First-principles data

compound	symmetry	system	measured	theory	remark	result
selenium oxydifluoride	P2<sub>1</sub>/m	under an applied pressure of 3 GPa	SeOF2 (Pca21) at ambient pressure: volume = 16.44 Å³/atom (diffraction)	rVV10	-	average volume per atom 13.7 Å³ per atom
TiPd2	I4/mmm	-	-	PBEsol+DMFT	-	largest long-lived d-shell local moment in the paramagnetic state 0.139 μ_B; largest instantaneous d-shell magnetic moment 1.589 μ_B; quasi-particle mass in units of the bare band mass 1.142
Ga<sub>2</sub>AlBaSi	I4mm	-	-	PET-MAD-S 1.6 (machine-learned potential)	-	Debye temperature from elastic wave velocities 290.1 K
TlVF6	R-3m	-	-	PBEsol	without LO-TO splitting	highest-frequency Γ mode without LO–TO splitting 647 cm^-1
Al<sub>2</sub>VZr	P4/mmm	-	-	PBEsol	-	average DOS within approximately ±0.2 eV of the Fermi level 0.706 states/eV per atom; Voigt–Reuss–Hill shear modulus 63.16 GPa; aggregate Young's modulus Y (VRH) 162.6 GPa; elastic constant C<sub>11</sub> 220.1 GPa; elastic constant C<sub>12</sub> 58.64 GPa; elastic constant C<sub>13</sub> 107.4 GPa
CoFeVGe	F-43m	-	-	LDA	-	calculated electronic band gap 0.00 eV
graphite (carbon)	P6<sub>3</sub>/mmc	+1% uniaxial strain parallel to [1-100]	unstrained C (graphite, P63/mmc): highest zone-centre phonon = 1587 cm⁻¹ (single crystal, E1u mode, infrared-active)	vdW-DF3-opt1	without LO-TO splitting	highest-frequency Γ mode without LO–TO splitting 1569 cm^-1
RuPdSi2	P4/mmm	-	-	PBEsol	-	elastic constant C<sub>13</sub> 192.1 GPa; elastic constant C<sub>33</sub> 241.9 GPa; elastic constant C<sub>44</sub> 61.19 GPa; Drude plasma energy ħω_p averaged over directions 5.639 eV; ħω_p,ab 5.634 eV; ħω_p,c 5.651 eV
Zn<sub>2</sub>Cd<sub>3</sub>S<sub>4</sub>Te	R3m	-	-	r²SCAN	without LO-TO splitting	highest-frequency Γ mode without LO–TO splitting 327 cm^-1
MnP-type tungsten monophosphide	-	-	-	PBEsol	without LO-TO splitting	highest-frequency Γ mode without LO–TO splitting 427 cm^-1
Na<sub>2</sub>SeI<sub>4</sub>	I4/mmm	-	-	r²SCAN	doubtful	electron band mass 0.41 m_0
stannite Cu2CdSiTe4	I-42m	+2% biaxial strain in the (110) plane	-	r²SCAN	-	calculated electronic band gap 0.48 eV
diindium pentatelluride	C2/m	-	-	MS0	-	electron band mass 0.30 m_0
In3Al2P3As2	R3m	-	-	HISS	-	calculated minimum direct energy gap 1.937 eV; hole conductivity effective mass (directional harmonic mean) 0.255 m_0
Rb<sub>3</sub>ClBr<sub>2</sub>	P-3m1	-	-	HSE06	-	average volume per atom 40.5 Å³ per atom
Ga<sub>2</sub>CoNb	P4/mmm	-2% uniaxial strain parallel to [100]	-	PBEsol	without LO-TO splitting	highest-frequency Γ mode without LO–TO splitting 257 cm^-1
Bi<sub>2</sub>AlIn	Pmmn	-	-	PBEsol	-	formation enthalpy 0.08 eV/atom
MgSr<sub>2</sub>H<sub>6</sub>	P-3m1	-	-	PBEsol	-	calculated electronic band gap 2.49 eV
PTaO<sub>4</sub>	Amm2	-	-	PBEsol	doubtful	hole conductivity effective mass (directional harmonic mean) 1.733 m_0
ZnCu<sub>2</sub>GeS<sub>3</sub>Te	Cm	-	-	WC	doubtful: it includes the strain energy of another functional's geometry	formation enthalpy -0.37 eV/atom
LiCsGeF<sub>6</sub>	P312	-3% (0001) biaxial strain	-	r2SCAN+rVV10	-	average volume per atom 15.6 Å³ per atom
Li3PTe4	I-43m	-	-	r²SCAN	-	ρ<sub>calc</sub> 4.355 g/cm3; nearest-neighbor distance averaged over all atoms 2.700 angstrom; lattice constant a 7.541 angstrom; mean distance d<sub>avg</sub> of the 4 nearest atoms from the Li site 3.092 angstrom
Bi<sub>3</sub>Al<sub>3</sub>Cd<sub>3</sub>SeS<sub>2</sub>	Cm	fixed Cd<sub>3</sub>Ga<sub>3</sub>Bi<sub>3</sub>SeS<sub>2</sub> cell	-	PET-OMat-S (machine-learned potential)	without LO-TO splitting	highest-frequency Γ mode without LO–TO splitting 379 cm^-1
HgCu<sub>2</sub>SiS<sub>4</sub>	Pc	under +1.5% shear between [001] and [010]	-	r²SCAN	without LO-TO splitting	highest-frequency Γ mode without LO–TO splitting 512 cm^-1